1. Cs2NaLi2Br5 (C2/m): PET-OMat-S+D3(BJ) (machine-learned potential) Hill-averaged shear modulus G_H 8.35 GPa, Young's modulus E in the Hill approximation 21.35 GPa, Γ-point frequency of the computational cell's topmost phonon branch 341.5 cm-1, Poisson's ratio (Hill) 0.278, polycrystalline longitudinal elastic wave velocity v_l 2.714 km s⁻¹, transverse sound velocity v_t of the polycrystalline aggregate 1.506 km s⁻¹
2. Cu2GaAlTe4 (I-42m), neutral Al vacancy, 32-atom cell: HSE calculated maximum bandgap in the neighbourhood of the Fermi energy 0.869 eV, calculated HOMO-LUMO gap 0.000 eV; vs observed: Cu2GaAlTe4 (alloy, I-42d): band gap = 1.65 eV (film, optical absorption)